At the r2SCAN level, Pb2TiSnO6 (P4/mmm) shows a cell volume per atom of 12.9 Å³ per atom.
At the r2SCAN level, Ge2Si (No. 119) (under biaxial strain of -2% in the (110) plane) shows a strain along the (110) plane normal of 1.402 %.
At the PBEsol level, Ga3PAs2 (No. 8) (Cm-type order, 50% pairs of dissimilar atoms) shows a density of 4.958 g/cm³, an average nearest-neighbor distance of 2.396 Å, a length of lattice vector a of 20.52 Å, a b of 3.950 Å, a c-axis length of 6.839 Å and a conventional-cell β of 109.5 °.
At the r2SCAN level, Pt2GeSi (No. 26) (uniaxial [001] strain of +2.4%) shows a DOS near E_F (about ±0.2 eV) of 0.222 states/eV per atom.
At the PBEsol level, a 2D slab of TiHfPTe2 shows a work function φ of 4.98 eV.
According to PBE, cubic perovskite lead metastannate has a cell volume per atom of 14.0 Å³ per atom. Experiment gives PbSnO3 (Fd-3m) a volume of 15.39 Å³/atom (diffraction).
According to PBE+U, Li2Mn3TaO8 (R-3m) has a length of lattice vector a of 6.007 Å and a c-axis length of 15.28 Å.
According to MEAM (force field), B2 CoFe (Pm-3m) (-3% uniaxial strain along [110]) has a lowest q = 0 optical phonon frequency ν_opt (minus sign if imaginary) of 274.7 1/cm.